Ni₂ZnS₄ (space group No. 227) by r2SCAN => volume 16.5 Å³/atom
FeBi₂NaO₆ (space group No. 4) by r2SCAN+U => net moment 0.00 μB/atom
Ru₆Ba₄O₁₉ (space group No. 197) by r2SCAN => volume 14.4 Å³/atom
Be₂MgS₃ (space group No. 9), Ge substitutional on S by r2SCAN, against HSE06's band edges => defect's donor level, below the conduction-band bottom 2.24 eV, defect's acceptor level, above the valence-band top 2.68 eV, defect's deepest level, from the nearer band edge 1.87 eV
In₂PdLa (space group No. 63) by LDA => net moment 0.00 μB/atom
Ga2AlAsSe3 (space group Cm) by r2SCAN+rVV10 => bulk modulus 50 GPa
Ga₈TlPd₁₆Zr₇ (space group No. 225) by r2SCAN => volume 16.6 Å³/atom
BiAg₂CsS₃ (space group No. 14) by r2SCAN => energy of formation -0.59 eV/atom
HfIn₂O₅(101) surface (space group No. 62) by r2SCAN => surface energy 0.99 J/m2
Rh₃Tm₂Ge₅ (space group No. 15) by r2SCAN (remark: 4f moments left out) => net moment 0.00 μB/atom
InPd₇Si₂ (space group No. 139), compare: mixture by LDA => calculated band gap in LDA 0.00 eV
BeZn₃S₄ (space group No. 160) by a hybrid's calculation of manganese's light (HSE06 ΔSCF on r2SCAN+U's structure, scaled to measurement) => energy of Mn²⁺'s emission 2.03 eV